Simulation summary

At the PBEsol level, antiperovskite Co3MgC (Pm-3m) shows an enthalpy of formation of -0.11 eV/atom. At the HSE06 level, SrMgZn (P4/nmm) shows an incompressibility of 27 GPa. According to PBE0+SOC, Cd4Hg2SSe5 (P3m1) has a calculated band gap E_g of 1.25 eV. According to WC, MgY3N (Pm-3m) (on the lattice of MgSc3N) has a calculated band gap E_g of 0.00 eV. At the PBEsol level, C (Fd-3m) (-2.4% uniaxial strain along [111]) shows an average volume per atom of 5.5 Å³/atom. When unstrained C (Fd-3m) is measured, the volume is 5.67 Å³/atom (323 K, diffraction). At the SCAN+rVV10 level, Mg4S2SeTe (P4mm) shows a directionally averaged hole effective mass (harmonic mean) of 0.444 m_e. According to PBEsol, BeCdSi2P4 (I-4) has a directionally averaged hole effective mass (harmonic mean) of 0.304 m_e, a modulus of rigidity (Hill average) of 52.13 GPa, a Young's modulus (Voigt–Reuss–Hill average) of 130.9 GPa, a single-crystal elastic constant C11 of 138.0 GPa, a single-crystal elastic constant C12 of 62.52 GPa and a single-crystal elastic constant C13 of 66.11 GPa. At the PET-OMat-S (machine-learned potential) level, RbKS5 (Cm) shows a lowest zone-centre optic mode frequency (negative when imaginary) of 33.42 cm⁻¹. According to r2SCAN, monoclinic yttrium(III) oxide (C2/m) (uniaxially strained by +1.5% along [100]) has a lowest zone-centre optic mode frequency (negative when imaginary) of 92.84 cm⁻¹. At the PBEsol level, ZnTlAs3O6 (R3) shows a conduction-band effective mass of 0.70 m_e. At the HSE06 level, BaGeO (R-3m) shows an enthalpy of formation of -1.41 eV/atom. According to BEEF-vdW, AuInO2 (R-3m) has a lowest zone-centre optic mode frequency (negative when imaginary) of 89.75 cm⁻¹. According to LDA, SnZn4SSe4 (R3m) (remark: doubtful: it includes the strain energy of another functional's geometry) has an enthalpy of formation of -0.55 eV/atom. At the MS1 level, MnPb2 (I4/mcm) (+4.5% shear, axes [110] and [001]) shows a magnetization M of 0.00 μB per atom. According to r2SCAN, Hf2AlN (C2/m) has a density of states N(E) averaged over approximately E_F ± 0.4 eV of 0.345 states/eV per atom. According to GFN1-xTB (tight binding), ordered Sn0.25Si0.75 (P-4m2) (at 0.5 gigapascals) has an average volume per atom of 23.9 Å³/atom.